DFT (r2SCAN) predicts that the (001) surface of Ti in Fm-3m (10.1 Å film) has an electronic density of states near the Fermi level (within about 0.2 eV) of 1.865 states/eV per atom.

AM05 predicts that TiAu2 in I4/mmm has an electronic density of states near the Fermi level (within about 0.2 eV) of 0.716 states/eV per atom, an avg. Fermi velocity vF of 1.628 10⁵ m/s and a largest on-site spin moment of 0.038 μ_B.

rev-vdW-DF2 gives a substitutional I impurity at the S site (IS) in WMoSTe3 in P3m1 (1 of 4 replaced) a calculated largest spacing between adjacent energy levels near the Fermi level of 0.378 eV and a calculated gap between the highest occupied and lowest unoccupied levels of 0.000 eV.

DFT-PBE gives monoclinic yttrium niobate a static dielectric constant of 21.7.

DFT (r2SCAN) gives a (110) slab of zincblende gallium nitride in F-43m (4.9 Å thin film) a surface energy of 2.10 J m⁻².

rVV10 gives a neutral S antisite on the Se site (SSe) (site 1 of 2) in Ge4SSe2Te in Pm (vs. pure elements, 32 atoms/cell) an E_form of -0.27 eV.

DFT-PBEsol predicts that a two-dimensional crystal of Sb2AsPO8 has an electron effective mass m* of 0.74 m0.

DFT-PBEsol predicts that a neutral As vacancy (next to 4 Al) in GaAl2As3 in P3m1 (24-atom cell) (remark: doubtful: the moment doesn't fit the electron count, so bands are partly filled on this k-mesh) has a total magnetic moment per cell of 0.777 μ_B and a largest on-site spin moment of 0.041 μ_B.

DFT-PBE predicts that a (001) slab of rocksalt tantalum carbide (9.0 Å thin film) has a mean nearest-neighbor separation of 2.140 Å, a z_max − z_min of the slab's atomic positions of 6.827 Å and a shortest interatomic distance of 2.050 Å.

DFT-PBE predicts that a substitutional Ge impurity at the Al site (GeAl) (site 2 of 3) in In2GaAl3N6 in P3m1 (1 of 9 replaced) has a cell length a of 3.279 Å, a c lattice constant of 16.34 Å, an average nearest-neighbor distance at the 4-coordinate dopant site of 1.953 Å and a ΔV_atom/V_atom of 0.988 %.

DFT-PBE predicts that a neutral Zr-on-Ti antisite in Pb3ZrTi2O9 in Cmm2 (30-atom cell) has a greatest distance moved by any host atom of 0.139 Å.

PET-MAD-S 1.6 (machine-learned potential) gives a (0001) slab of InAlTe3 in R-3 (6.5 Å thin film) a surface energy of 0.08 J m⁻².

DFT-PBE gives a (010) slab of SnGeSb2Te5 in Cm (12.2 Å thin film) an electron affinity (EA) of 3.96 eV.

DFT (LDA) predicts that NiPt in R-3m has a cell length a of 2.666 Å, a c lattice constant of 12.43 Å, a density ρ of 16.53 g/cc, a mean nearest-neighbor separation of 2.580 Å and a shortest interatomic distance of 2.580 Å.

WC predicts that Zn substituting for Ag in Ag in Fm-3m (1 in 27) (remark: doubtful: it includes the strain energy of another functional's geometry) has a ΔE_sub of -0.32 eV.

PET-OMAD-S (machine-learned potential) predicts that the (11-20) surface of Sr2PH in P3m1 (4.4 Å film) has a surface energy of 0.52 J m⁻².

DFT-PBEsol predicts that InGa3As3Sb in Cm has a compression modulus of 60 GPa.

hybrid DFT (HSE06) predicts that a (11-20) slab of AlBN2 in P3m1 (7.1 Å thin film) has an E_vac − E_VBM of 5.75 eV.

PBE+D3 predicts that Mg3Zn2O5 in C2/m (remark: doubtful) has a hole effective mass mh* harmonically averaged over directions of 0.978 m0.

PBE+D3 predicts that a sheet of BiSbI6 in R3 (1 layer) has an electron affinity (EA) of 3.90 eV.

DFT-PBEsol predicts that a (100) slab of HfNiGeSi in Pmn21 (7.8 Å thin film) has an electronic density of states near the Fermi level (within about 0.2 eV) of 0.446 states/eV per atom.

DFT (LDA) gives a substitutional N impurity at the O site (NO) (site 6 of 6) in HfZr3O8 in Pmm2 (1 of 16 replaced) a calculated largest spacing between adjacent energy levels near the Fermi level of 2.773 eV and a calculated gap between the highest occupied and lowest unoccupied levels of 0.049 eV.

PW91 gives a (11-20) slab of B2NP in R3m (7.2 Å thin film) an E_vac − E_VBM of 4.94 eV.

rSCAN predicts that the (010) surface of W2GeSi3 in Amm2 (4.6 Å film) has a work function Φ of 4.74 eV.

DFT-PBEsol gives a (110) slab of NbNO in I41md (7.0 Å thin film) a calculated Eg of 1.82 eV. In experiments on NbNO (P21/c), the band gap is 2.1 eV (film).

BLYP predicts that a (001) slab of Li2Pt3B in P4332 (6.8 Å thin film) has an electronic density of states near the Fermi level (within about 0.2 eV) of 0.321 states/eV per atom.

DFT-PBE gives the (010) surface of Sc2Pt3Si2 in Pbam (8.7 Å film) an electronic density of states near the Fermi level (within about 0.2 eV) of 0.501 states/eV per atom.

optB88-vdW gives a neutral S vacancy defect (VS) in shandite-type Ni3Sn2S2 (vs. pure elements, 28 atoms/cell) (remark: doubtful: it includes the strain energy of another functional's geometry) an E_form of 2.54 eV.

hybrid DFT (HSE06) gives a (11-20) slab of YLuSe2F2 in R-3m (8.1 Å thin film) a calculated direct gap Eg,dir of 3.403 eV.

DFT (r2SCAN) predicts that a (001) slab of germanium dioxide (GeO2) in I41/amd (13.7 Å thin film) has an E_vac − E_VBM of 6.90 eV.

revPBE predicts that a substitutional Mo impurity at the Ru site (MoRu) in Ru2RhCoAl4 in P4/mmm (x_Mo = 12.5%) has an electronic density of states near the Fermi level (within about 0.4 eV) of 0.485 states/eV per atom, a spin polarization near EF of -4.05 %, a total magnetic moment per cell of 2.895 μ_B and a largest on-site spin moment of 1.278 μ_B.

BLYP gives a (010) slab of magnesium metavanadate (MgV2O6) in C2/m (5.2 Å thin film) a calculated Eg of 2.51 eV.